Computed values

Task: estimate the DFT-PBEsol result for InTaO₄ in Cmmm (+2% [100] uniaxial strain).
Answer: total energy per atom referenced to zero strain 6.105 meV per atom and σ_uniaxial (tensile > 0) 8.173 GPa

Task: estimate the DFT-PBEsol result for RbScSe₂ in R3̄m.
Answer: formation enthalpy -1.6 eV/atom

Task: estimate the HSE06+D3(BJ) result for beta-V₂O₅ in P2₁/m (-1.2% equibiaxial strain in (001)).
Answer: calculated direct band gap 3.333 eV, total energy per atom referenced to zero strain 2.737 meV per atom and average in-plane stress (σxx + σyy)/2 (tensile > 0) -3.314 GPa
Experiment gives unstrained V2O5 (Pmmn) a smallest direct gap of 2.3 eV (powder, diffuse reflectance).

Task: estimate the PET-OMAD-S (machine-learned potential) result for In4NAs2Bi in R3m (remark: without LO-TO splitting).
Answer: ω_max(Γ) 493 cm-1

Q: What does DFT-r2SCAN give for KBrF₂ in P6₃/mmc?
A: The average volume per atom is 24 A^3/atom.

Q: What does DFT-PBEsol give for BaSrCa₂O₂Te₂ in P3m1 (+3.6% biaxial strain in (0001), no Poisson relaxation)?
A: The total energy per atom referenced to zero strain is 18.52 meV per atom and the average in-plane stress (σxx + σyy)/2 (tensile > 0) is 2.666 GPa.

Q: What does DFT-HSE06 give for MnReRh₄Al₆ in I4/mmm?
A: The average volume per atom is 13 A^3/atom.

Task: estimate the DD-RSH-CAM result for MoSnO₄ in P2₁3 (-1.5% equibiaxial strain in (001)).
Answer: calculated band gap Eg 4.7 eV

Q: What does r2SCAN+rVV10 give for PtGa₂S₄ in C2/m?
A: The frequency of the highest optical mode at Γ in the computed cell is 392.6 cm-1.

Task: estimate the r2SCAN+rVV10 result for Sc₂SiGeTe₆ in R3 (remark: doubtful: it includes the strain energy of another functional's geometry).
Answer: formation enthalpy -0.8 eV/atom

Q: What does DFT-HSE06 give for Nb₉Fe₂Ru in C2/m (+2% equibiaxial strain in (001))?
A: The DOS within ~0.4 eV of EF is 0.491 states/eV per atom, the total energy per atom referenced to zero strain is 13.22 meV per atom and the average in-plane stress (σxx + σyy)/2 (tensile > 0) is 6.192 GPa.

Task: estimate the DFT-r2SCAN result for scheelite-type HfSiO₄.
Answer: average volume per atom 10 A^3/atom
As measured, HfSiO4 (I41/amd) has a volume of 10.73 Å³/atom (diffraction).

Task: estimate the DFT-r2SCAN result for Sc₆NiPd₂Zn₃ in Cmmm.
Answer: DOS within ~0.4 eV of EF 0.641 states/eV per atom, frequency of the highest optical mode at Γ in the computed cell 254.9 cm-1 and E_mix (ref. Sc₂NiZn and Sc₂PdZn, both P4/mmm) 5.889 meV per atom

Task: estimate the DFT-r2SCAN result for WRuCu₂ in Cmcm.
Answer: DOS within ~0.2 eV of EF 0.621 states/eV per atom

Q: What does DFT-HSE06 give for NaLiSc₂Te₄ in I4̄ (cell parameters taken from NaLiGa₂Te₄)?
A: The calculated direct band gap is 2.880 eV.

Q: What does r2SCAN+D3(BJ) give for CsKAuP in Ama2 (cell parameters taken from RbKAuP)?
A: The calculated band gap Eg is 1.3 eV.